DFT results

| Compound | Space group | System | experiment | Method | Remark | Mean atomic volume [A^3/atom] |
|---|---|---|---|---|---|---|
| SSeTe₂Zr₂ | P3m1 | - | - | rev-vdW-DF2 | - | 26.9 |
| Co₃In₂ | R3̄m | - | - | PET-OMat-S (machine-learned potential) | - | 15.5 |
| N₃Nb₂V | P3̄m1 | - | - | PET-MAD-S 1.6 (machine-learned potential) | - | 10.1 |
| C40 NbSi2 | P6422 | -3.6% biaxial strain in the (0001) plane | unstrained NbSi2 (P6222): volume = 14.60 Å³/atom (diffraction) | DFT (r2SCAN) | - | 13.7 |
| GeF2 | P212121 | - | volume = 16.73 Å³/atom (diffraction) | r2SCAN+rVV10 | doubtful: two programs disagree under rev-vdW-DF2 | 14.9 |
| GeHfSi₃Ti | C2 | - | - | DFT-PBE | - | 15.7 |
| Se₈WZr | P422 | - | - | PET-OMat-S (machine-learned potential) | - | 23.0 |
| As₂O₅ | Fdd2 | ε_biax = -1.2% in the (100) plane | unstrained As2O5 (P212121): volume = 12.07 Å³/atom (diffraction) | DFT-PBEsol | - | 15.2 |
| Nb₂O₈TiV | Pmmm | ε_biax = +1.5% in the (001) plane | - | MACE-MPA-0 (machine-learned potential) | - | 11.9 |
| ilmenite-type LiNbO3 | R-3 | -1.2% biaxial strain in the (0001) plane | unstrained LiNbO3 (R-3): volume = 11.26 Å³/atom (diffraction) | r2SCAN+D3(BJ) | - | 10.7 |
| HgPbF6 | P4/mmm | - | - | PBE+D3(BJ) | - | 21.5 |
| 4H-SiC | P63mc | - | SiC (R3m): volume = 10.35 Å³/atom (diffraction) | MACE-MPA-0 (machine-learned potential) | - | 10.6 |